compound, space group, case, theory, remark, result, experimental value
NaYOsH6, F-43m, at 8 GPa, PBEsol, without LO-TO splitting, highest zone-center phonon frequency 1985 cm-1, -
Li2TlGaTe4, I-4, -, optB88-vdW, -, calculated band gap 0.99 eV, -
Rb2PbZnF6, Fm-3m, -, r²SCAN, without LO-TO splitting, highest zone-center phonon frequency 488 cm-1, -
Pt3Cd, Cmmm, -, r²SCAN, -, phonon-limited resistivity at 300 K 8.2 μΩ cm, -
α-Sr2VO4, -, +3% biaxial strain in the (001) plane, r²SCAN, doubtful, lattice constant c 12.37 Å; shortest distance from Sr to its first shell of neighbours 2.476 Å; strain normal to the (001) plane -2.626 %, "unstrained Sr2VO4 (I4/mmm): a = 3.837, c = 12.569 Å (single crystal, single-crystal diffraction)"
W2IrNi, P4/mmm, -, revTPSS, -, density of states within about 0.2 eV of the Fermi level 0.588 states/eV per atom; mean Fermi velocity 4.565 10⁵ m/s, -
Al2BP2As, I-4m2, "-2.4% biaxial strain in the (001) plane, other dimensions held", HSE06, -, calculated smallest direct gap 1.559 eV, -
EuCa3Zn2, P4mm, -, HSE06, -, lowest optical phonon at the zone centre (negative if imaginary) 43.79 cm⁻¹, -
Ba2ScO3F, P4/nmm, -0.8% uniaxial strain along [001], PET-OMat-S (machine-learned potential), -, volume 17.3 Å³/atom, -
CsTlO2, R-3m, -0.75% biaxial strain in the (0001) plane, M05, -, calculated smallest direct gap 3.592 eV, -
ScRuZn2, I4/mmm, on the lattice of YRuZn2, HSE06, -, calculated band gap 0.00 eV, -
Al5Sb3Se3, Pmm2, -, r²SCAN, -, hole mass (harmonic mean over directions) 0.288 m_e, -
Fe5SiAs, P4/mmm, "-3% biaxial strain in the (001) plane, other dimensions held", PBEsol+SOC, -, net magnetic moment 1.19 μB/atom, -
Pb2CdS2Se, P-3m1, at 1 GPa, PET-OMat-S (machine-learned potential), -, volume 25.3 Å³/atom, -
Ga2Al3P4As, Imm2, -, r²SCAN+rVV10, -, calculated smallest direct gap 1.837 eV, -
MgIn2SeS3, P1, +1.2% uniaxial strain along [100], PBEsol, -, lowest optical phonon at the zone centre (negative if imaginary) 74.77 cm⁻¹; mean electronic relative permittivity 5.896; long-wavelength refractive index (mean over directions) 2.428, -
BaPt4In, F-43m, -, PET-OMat-S (machine-learned potential), -, formation energy -0.53 eV/atom, -
InGa3Sb4, P-43m, -, GW (G₀W₀@HSE06), -, calculated band gap 0.65 eV, "Ga0.75In0.25Sb (alloy, F-43m): band gap 0.5 eV (polycrystal, 300 K, electrical and optical)"
LiLa2AuO2Te2, P-4m2, -0.75% biaxial strain in the (001) plane, r²SCAN, -, calculated smallest direct gap 1.688 eV, -
KNa2AuS2, Pnnm, -, PBEsol, -, mean electron effective mass 0.80 m_e, -
PdAg7, Fm-3m, -, MACE-MPA-0 (machine-learned potential), -, bulk modulus 92 GPa, -
HfPtAu2, P4/mmm, -, BEEF-vdW, -, volume 18.4 Å³/atom, -
TiAg2Au, Fmmm, -, SevenNet-l3i5 (machine-learned potential), -, highest zone-centre vibration of the computed cell 182.3 cm⁻¹, -
NaHg2GaTe4, I-42m, -, MACE-MPA-0 (machine-learned potential), -, bulk modulus 27 GPa, -